Within PBEsol, the (0001) surface of Fe3Co4Ge2 [P-3m1] (7.4 Å film) is found to have a surface energy σ of 2.54 J/m². Ag(Si) in lonsdaleite Si (1 in 48) was studied in HSE06 (remark: doubtful), where its calculated largest energy gap near the Fermi level equals 0.251 eV and its total spin moment m_s of the cell equals 1 Bohr magnetons. In experiments on undoped Si (4-layer polytype, P63/mmc), the band gap is 1.2 eV (optical transmission). K2SeSO8 [P1] was studied in r²SCAN, where its Hill-averaged shear modulus G_H equals 10.36 GPa, its VRH Young's modulus equals 26.46 GPa, its mixing energy relative to KSO4 and KSeO4 in the P-1 structure equals 2.782 meV per atom, its Poisson's ratio from the Hill-averaged bulk and shear moduli equals 0.277, its longitudinal sound velocity v_l (polycrystalline) equals 3.502 km/s and its transverse acoustic velocity v_T in polycrystalline form equals 1.946 km/s. Neutral V(Mo) (site 3 of 3) in Mo3Rh5 [No. 38] (32-atom cell) was studied in HISS, where its near-Fermi-level density of states (DOS, window half-width ≈ 0.4 eV) equals 0.534 states/eV per atom.